| Formula | Symmetry | System | Functional | Remark | Result | observed |
|---|---|---|---|---|---|---|
| IrCuAl2 | Fm-3m | Pb substituting for Al, 1 in 16 | AM05 | - | density of states within about 0.4 eV of the Fermi energy 0.378 states/eV per atom | - |
| 2H-NbS2 | P63/mmc | Ge substituting for S, 25% Ge | DFT (LDA) | - | density of states within about 0.4 eV of the Fermi energy 0.526 states/eV per atom | - |
| Sn2Mo2S7Te | Cm | - | hybrid DFT (HSE06) | - | density of states within about 0.4 eV of the Fermi energy 0.202 states/eV per atom | - |
| La2AgZn4Ge3 | C222 | In substituting for Ge (4-fold site), 1 in 9 | r²SCAN+SOC | - | density of states within about 0.4 eV of the Fermi energy 0.278 states/eV per atom | - |
| inverse Heusler Mn2CoGe | - | Pt dopant on a Co site (Pt_Co), 1-in-8 replacement | DFT (PBEsol) | doubtful | density of states within about 0.4 eV of the Fermi energy 0.754 states/eV per atom; spin polarization near EF 66.77 %; net μ_spin per cell 25.01 μB; maximum spin magnetic moment on a single atom 2.676 μB | - |
| WTi2VC4 | R-3m | Zr substituting for W, 1 in 4 | DFT (r2SCAN) | - | density of states within about 0.4 eV of the Fermi energy 0.361 states/eV per atom | - |
| ordered W0.75Mo0.25Ge0.5Si1.5 | C2/m | Al dopant on a Ge site (Al_Ge), with 16.7% aluminum | hybrid DFT (HSE06) | - | density of states within about 0.4 eV of the Fermi energy 0.130 states/eV per atom | - |
| CaMn2Bi2 | P21/m | - | r²SCAN+rVV10 | not the ground state | density of states within about 0.4 eV of the Fermi energy 0.391 states/eV per atom; spin polarization near EF 18.53 %; maximum spin magnetic moment on a single atom 4.339 μB | CaMn2Bi2 (trigonal CaAl2Si2-type, P-3m1): ordered moment = 3.85 μB (for Mn, neutron diffraction) |
| La2Au3Cu | Pmm2 | Cd substituting for Au (next to 3 Au), 1 in 12 | r²SCAN+rVV10 | - | density of states within about 0.4 eV of the Fermi energy 0.668 states/eV per atom | - |
| La3RhAl3Ge2 | P31m | neutral Al on the Ge site (Al_Ge), 27 atoms per supercell | hybrid DFT (HSE06) | - | density of states within about 0.4 eV of the Fermi energy 0.299 states/eV per atom | - |
| 4H-silver | - | Sb at a substitutional site (Sb_Ag) (site 1 of 2), 1-in-36 replacement | HSE12s | - | density of states within about 0.4 eV of the Fermi energy 0.250 states/eV per atom | - |
| V4C2PS | P-6m2 | - | DFT (PBEsol) | - | density of states within about 0.4 eV of the Fermi energy 0.591 states/eV per atom | - |